Within DFT-HSE06, beta-zirconium monosilicide ((010)-plane biaxial strain: +3%, cell clamped out of plane) is found to have a density of states within about 0.2 eV of the Fermi level of 0.240 states/eV per atom, an energy relative to the unstrained cell of 34.70 meV/atom and a mean in-plane stress, positive in tension of 9.842 GPa.
SrAu2Cd [R-3m] was studied in DFT-r2SCAN, where its resistivity at 300 K equals 12 μΩ cm.
trigonal Ir$_{2}$Si$_{3}$ [P-3m1, #164] was studied in DFT-r2SCAN, where its resistivity at 300 K equals 22 μΩ cm.
Within DFT-PBEsol, triclinic AsB$_{2}$K$_{6}$Sb$_{3}$ [P1, #1] is found to have a calculated band gap of 1.2 eV.
Within DFT-r2SCAN, trigonal C$_{5}$Si$_{3}$Ta$_{2}$ [P3m1, #156] (-2.25% [0001] uniaxial strain) is found to have a lowest optical phonon at the zone centre (negative if imaginary) of 65.97 cm⁻¹.
monoclinic AuNi$_{4}$ [C2/m, #12] was studied in WC, where its density of states within about 0.2 eV of the Fermi level equals 1.559 states/eV per atom, its spin polarisation near the Fermi level equals -76.06 % and its largest spin moment on one atom equals 0.688 μB.
Within MS2, hexagonal GePd$_{3}$Si$_{2}$Ti$_{3}$ [P-62m, #189] is found to have a calculated band gap of 0.0 eV.
tetragonal GaPPd$_{4}$Zn [P4/mmm, #123] was studied in r2SCAN+D3(BJ), where its formation energy equals -0.5 eV per atom.
ZrSi2 [Cmcm] (-3% uniaxial strain along [100]) was studied in DFT-PBEsol (remark: without LO-TO splitting), where its highest zone-center phonon frequency equals 456 cm⁻¹.
tetragonal CoTi$_{2}$ [I4/mmm, #139] (pressurized to 8 GPa) was studied in HISS, where its calculated band gap equals 0.0 eV. Experimentally, CoTi2 (Fd-3m) at ambient pressure has a band gap of 0 eV (a metal, no gap).
Within DFT-r2SCAN, trigonal As$_{2}$CaLaPd$_{2}$ [P-3m1, #164] (remark: without LO-TO splitting) is found to have a highest zone-center phonon frequency of 222 cm⁻¹.
Within PBEsol+DMFT, rhombohedral In$_{2}$Pd$_{3}$Sc$_{2}$ [R-3m, #166] is found to have a largest lasting moment of a d shell in the paramagnet of 0.023 μB, a largest instantaneous moment of a d shell of 0.714 μB and a mass enhancement of the quasiparticles of 1.005.